We ran MACE-MPA-0 (machine-learned potential) on a neutral Se-on-S antisite (Se_S) (site 2 of 3) in rhombohedral Sn4S5Se3 [R3m, no. 160] (24-site supercell, all Δμ = 0 relative to the elemental phases) and found that its ΔEf is 0.10 eV.
We ran HSE06@PBE on orthorhombic Ga3PAs2 (0 1 0) [Imm2, no. 44] (film 5.9 angstroms in thickness) and found that its theoretical Eg is 1.00 eV.
We ran MACE-MPA-0 (machine-learned potential) on beta-HGaO2 [Pmn2_1, no. 31] and found that its mean atomic volume is 8.2 A^3/atom. In the lab, HGaO2 (Pnma) shows a volume of 8.19 Å³/atom (diffraction).
We ran DFT-PBE on beta-germanium nitride (0001) [P6_3/m, no. 176] (film 7.8 angstroms in thickness) and found that its ionization potential is 5.93 eV.
When rhombohedral LiNbS3 (11-20) [R-3, no. 148] (film 9.2 angstroms in thickness) is calculated with HSE06@PBE, the EA is 4.97 eV.
We ran PET-OMat-S (machine-learned potential) on Ni2PAs [P-6m2] and found that its ΔHf is -0.33 eV/atom.
When rhombohedral TaNbC2 (11-20) [R-3m, no. 166] (film 4.8 angstroms in thickness) is calculated with PET-OMat-S (machine-learned potential), the γ_surf is 2.97 J/m2.
When cubic Nb4C3N [Pm-3m, no. 221] is calculated with DFT-PBEsol (remark: doubtful: the cell and its end members may not have kept one structure), the energy of mixing ΔE_mix (reference states: NbC and NbN, both in space group Fm-3m) is -16.43 meV per atom.
We ran DFT-PBE on monoclinic Au2InSb (0 1 0) [P2_1/m, no. 11] (film 8.6 angstroms in thickness) (remark: doubtful) and found that its N(E) within ~0.2 eV of EF is 0.384 states/eV per atom.
When Se-site As (As_Se) (next to 1 Hf and 2 Ti) in monoclinic HfTiS2Se2 [Pm, no. 6] (1-in-8 replacement) is calculated with DFT (LDA) (remark: doubtful: it includes the strain energy of another functional's geometry), the energy of substitution is 1.67 eV.
We ran PET-OMat-S (machine-learned potential) on a neutral Ge-on-Pd antisite (Ge_Pd) (site 1 of 2) in orthorhombic PdNiGe [Pmn2_1, no. 31] (24-site supercell, all Δμ = 0 relative to the elemental phases) and found that its ΔEf is 1.75 eV.
When Si-site Fe (Fe_Si) in hexagonal TaSiC2 [P6_3mc, no. 186] (1-in-8 replacement) is calculated with DFT-PBE, the N(E) within ~0.4 eV of EF is 0.357 states/eV per atom, the degree of spin polarisation around EF is -3.55 %, the total spin moment ms of the cell is 2.887 μ_B and the maximum spin magnetic moment on a single atom is 2.415 μ_B.